Simulation summary

Q: What does G0W0 with the Wannier-Mott model (from r²SCAN) give for orthorhombic SiP2 (Pbam) (remark: with the binding by the Wannier-Mott model)?
A: The computed optical gap by G0W0 and the Bethe-Salpeter equation is 2.06 eV and the energy of the lowest direct exciton by G0W0 and the Bethe-Salpeter equation is 2.07 eV.
Measurements on it find an optical gap of 1.89 eV (300 K, optical absorption).

Task: estimate the HSE result for La3Ag3As4 (I-43d).
Answer: computed band gap 1.26 eV

Task: estimate the r²SCAN+rVV10 result for Tl2CaSe2 (R-3m).
Answer: volume 29.6 Å³ per atom

Q: What does r²SCAN give for ZnSiAsP (Cc) (spin-paired calculation)?
A: The formation energy is -0.34 eV per atom.

Task: estimate the r²SCAN result for ReSi23O48 (P1).
Answer: shear modulus 16 GPa and Young's modulus 42 GPa

Q: What does r²SCAN+rVV10 give for a neutral Se vacancy in Cu2Ga2TeSe3 (C2)?
A: The change of the net moment by a vacancy is 0.00 μB.

Task: estimate the r²SCAN result for CrNb4S8 (P6_3/mmc).
Answer: largest atomic moment 2.69 μB, magnetisation 0.00 T, size of the spin polarisation at Fermi level 0.00 % and lead of parallel spins over the best other order -11 meV per magnetic atom
In the lab, it shows an ordered moment of 1.5 μB (for Cr, 4.2 K).

Q: What does r²SCAN give for Ba2Ta2O7 (Cmcm)?
A: The shear modulus is 67 GPa and the Young's modulus is 167 GPa.

Task: estimate the the study of adsorption in BEEF-vdW (on RPBE's structures) result for the half-Heusler TiRhSb(110) surface.
Answer: spread of the adsorption energy of CO over BEEF-vdW's ensemble 0.14 eV

Q: What does HSE give for Gd7LuMo12O48 (Cm)?
A: The computed band gap is 5.03 eV.

Task: estimate the r²SCAN result for the Fe8Ga7BTe8O48(10-10) surface (P3).
Answer: surface energy 1.00 J/m²

Task: estimate the DD-RSH-CAM with spin-orbit coupling result for Ca4ZnO5 (R-3m).
Answer: computed excess of the least direct gap over the band gap by DD-RSH-CAM 0.02 eV

Task: estimate the r²SCAN result for LiTi2N3 (Immm).
Answer: shear modulus 152 GPa and Young's modulus 370 GPa

Task: estimate the r²SCAN result for K2Ca2Si2O7 (P63/mcm).
Answer: electronic permittivity by r2SCAN 2.64

Task: estimate the r²SCAN result for Mn10Si3Sb3 (P-62m).
Answer: energy of the cheapest swap of two unlike atoms -0.63 eV

Q: What does LDA give for the LaAg(111) surface (Pm-3m)?
A: The work function is 3.10 eV.

Q: What does a calculation of effective masses (r²SCAN on HSE06's structure, without spin-orbit coupling) give for Na2ZnRhO4 (P2/c) (remark: or more)?
A: The electron mass in the heaviest direction is 50 mₑ and the hole mass in the heaviest direction is 50 mₑ.

Q: What does r²SCAN+D4 give for orthorhombic Bi2Se3?
A: The magnetic moment is 0.00 μB per atom.

Task: estimate the r²SCAN result for the Pt3B(10-10) surface (P6/mmm).
Answer: surface energy 1.32 J/m²

Task: estimate the r²SCAN+U result for RaMo(AsO4)2 (C2/m).
Answer: density 5.31 g/cm³ and energy above competing phases -13 meV/atom

Task: estimate the r²SCAN result for Li2BeSiO4 (I-4).
Answer: density 2.71 g/cm³, energy above competing phases 18 meV/atom and cohesive energy 5.67 eV/atom
In experiments on Li2BeSiO4 (liberite, Pc), the density is 2.688 g/cm³.

Task: estimate the r²SCAN+U ΔSCF, scaled to measurement result for BaTh(PO4)2 (C2/c).
Answer: estimated energy of Ce³⁺'s lowest 4f-5d absorption 4.61 eV

Q: What does r²SCAN give for Mn3Pd5 (Cmmm)?
A: The bulk modulus is 150 GPa.

Task: estimate the r²SCAN result for RbAu2In5 (Immm).
Answer: volume 26.2 Å³ per atom